First-principles data

Task: estimate the DFT (PBE) result for SrCaFe2O6 (P4/mmm).
Answer: V/N 11.1 Å3/atom

Q: What does rigid-ion Morse (force field) give for O<sub>2</sub>Zr (P4<sub>2</sub>/nmc) (remark: doubtful: the result may have an error that comes from the set-up or the analysis)?
A: The min. optical phonon freq. at Γ (imag. as negative) is 211.4 cm⁻¹.

Task: estimate the DFT (PBE) result for Al<sub>3</sub>GaS<sub>6</sub> (R3).
Answer: compression modulus 93 GPa

Task: estimate the DFT (PBE) result for TaZr2Si3C6 (P3m1).
Answer: calculated band-gap energy 0.00 eV

Q: What does HSE06 hybrid DFT give for GeSi (P3m1)?
A: The calculated E<sub>g</sub>^dir is 1.036 eV.

Measurements on Cs2NaLaCl6 (Fm-3m) find a = 10.992 Å (X-ray powder diffraction). Measurements on Cs2NaLaCl6 (elpasolite, Fm-3m) find a density of 3.26 g/cm³ (single crystal, Ce-doped).
Q: What does DFT (PBE) give for elpasolite Cs2NaLaCl6 (Fm-3m)?
A: The lattice parameter a is 11.15 Å, the volumetric mass density is 3.066 g/cm^3 and the ⟨d<sub>NN</sub>⟩ is 3.012 Å.

Q: What does PET-OMat-S+D3(BJ) (machine-learned potential) give for HgS<sub>3</sub>SeZn<sub>3</sub> (Pm) (remark: without LO-TO splitting)?
A: The top zone-centre optical mode is 315 cm⁻¹.

Task: estimate the HSE06 hybrid DFT result for CrN<sub>2</sub>Zr (P-3m1) (remark: not the ground state).
Answer: magnetization M 0.65 μ_B/atom

Task: estimate the PBE+U result for SrNi3Cr4O12 (Im-3).
Answer: formation energy -1.88 eV atom⁻¹

Task: estimate the DFT-LDA result for MoTaW (Fmm2) ((001) biaxial strain, ε = -0.8%).
Answer: N(E) within ~0.2 eV of E<sub>F</sub> 0.456 states/eV per atom, average electron speed at the Fermi level 8.326 10⁵ m/s, strain-induced change in total energy 2.883 meV atom⁻¹ and average in-plane stress (σ<sub>xx</sub> + σ<sub>yy</sub>)/2 (tensile > 0) -3.587 GPa

Q: What does PBE+D3(BJ) give for ReMoS2Te2 (P3m1)?
A: The N(E) within ~0.2 eV of E<sub>F</sub> is 0.430 states/eV per atom, the Voigt–Reuss–Hill shear modulus is 40.34 GPa, the VRH Young's modulus is 98.31 GPa, the elastic constant C<sub>11</sub> is 157.0 GPa, the elastic constant C<sub>12</sub> is 30.33 GPa and the elastic constant C<sub>13</sub> is 25.99 GPa.

Q: What does r2SCAN meta-GGA give for Ge<sub>3</sub>SiSn<sub>2</sub> (Cm) (+1% uniaxial deformation along [010])?
A: The N(E) within ~0.4 eV of E<sub>F</sub> is 0.078 states/eV per atom, the strain-induced change in total energy is 0.766 meV atom⁻¹ and the uniaxial stress (+ tensile, − compressive) is 1.041 GPa.

Q: What does DFT (PBEsol) give for La<sub>2</sub>O<sub>6</sub>PbSn (R-3)?
A: The hole conductivity effective mass (directional harmonic mean) is 1.766 m0, the Voigt–Reuss–Hill shear modulus is 41.17 GPa, the VRH Young's modulus is 107.7 GPa, the elastic constant C<sub>11</sub> is 199.9 GPa and the elastic constant C<sub>12</sub> is 104.9 GPa.

Task: estimate the rev-vdW-DF2 result for AlInN<sub>2</sub> (R3m).
Answer: V/N 13.3 Å3/atom

Task: estimate the DFT-LDA result for B2 CoHf (under 12 GPa) (remark: not the ground state; doubtful).
Answer: magnetization M 0.00 μ_B/atom

Task: estimate the PBE+rVV10L result for Se<sub>4</sub>SnW (P-6m2) (remark: doubtful: it includes the strain energy of another functional's geometry).
Answer: formation energy -0.21 eV atom⁻¹

Task: estimate the PBE+D3 result for Ge<sub>3</sub>N<sub>8</sub>Si<sub>3</sub> (P-6) ((0001) biaxial strain, ε = -1%).
Answer: strain-induced change in total energy 3.257 meV atom⁻¹ and average in-plane stress (σ<sub>xx</sub> + σ<sub>yy</sub>)/2 (tensile > 0) -4.558 GPa

Q: What does DFT (PBE) give for a two-dimensional (2D) nanosheet of HfSe<sub>2</sub> (uniaxially strained in-plane by +0.8%, normal to a shortest lattice vector)?
A: The strain-induced change in total energy is 0.578 meV atom⁻¹ and the uniaxial membrane stress (negative in compression) is 0.559 N/m.

Task: estimate the DFT (PBE) result for V2WHfN4 (P3m1).
Answer: N(E) within ~0.4 eV of E<sub>F</sub> 0.383 states/eV per atom

In experiments on AlN (P63mc), the volume is 10.43 Å³/atom (diffraction).
Q: What does r2SCAN+rVV10 give for AlN (P6<sub>3</sub>/mmc)?
A: The V/N is 15.3 Å3/atom.

Task: estimate the SevenNet-0 (machine-learned potential) result for GeHfO<sub>7</sub>Y<sub>2</sub> (Cm) (remark: without LO-TO splitting).
Answer: top zone-centre optical mode 870 cm⁻¹

Task: estimate the PBE+D3(BJ) result for a two-dimensional (2D) nanosheet of In<sub>6</sub>SSe<sub>4</sub>Te (remark: doubtful).
Answer: ionization potential 5.29 eV

Q: What does DFT (PBEsol) give for GeS<sub>8</sub>Si<sub>2</sub>Sn (Pmmm)?
A: The formation energy is -0.24 eV atom⁻¹.

Task: estimate the DFT (PBE) result for BiRuO3 (R3c).
Answer: volumetric mass density 9.656 g/cm^3, ⟨d<sub>NN</sub>⟩ 2.126 Å, lattice parameter a 5.786 Å, c lattice constant 12.74 Å and Ru-site bond length averaged over the 6 nearest neighbours 2.070 Å

Q: What does DFT (PBE) give for NaScZr2O6 (P4/mmm) (remark: doubtful)?
A: The hole conductivity effective mass (directional harmonic mean) is 1.297 m0.

Q: What does DFT-LDA give for C<sub>3</sub>Hf<sub>2</sub>NZr<sub>2</sub> (R-3m) ((0001) biaxial strain, ε = -3.6%)?
A: The N(E) within ~0.2 eV of E<sub>F</sub> is 0.179 states/eV per atom.

Task: estimate the PET-OMat-S (machine-learned potential) result for Ca3Ag3P2As (P-6).
Answer: V/N 20.7 Å3/atom

Q: What does MACE-MPA-0 (machine-learned potential) give for CuVSSe (Pmm2)?
A: The formation energy is -0.45 eV atom⁻¹.

Q: What does GW (G0W0 from PBE) give for SSe<sub>2</sub>Zn<sub>3</sub> (P3m1) (-0.5% uniaxial deformation along [1-100])?
A: The calculated E<sub>g</sub>^dir is 2.373 eV.

Q: What does DFT (PBE) give for O<sub>4</sub>TiZr (P2/c) ((010) biaxial strain, ε = +2%)?
A: The V/N is 13.3 Å3/atom.

Task: estimate the DFT (PBEsol) result for Mo<sub>2</sub>N<sub>3</sub>W (P6<sub>3</sub>/mmc) (under 7.5 GPa).
Answer: V/N 9.6 Å3/atom

Task: estimate the WC result for TaPtSi (F-43m).
Answer: formation energy -0.32 eV atom⁻¹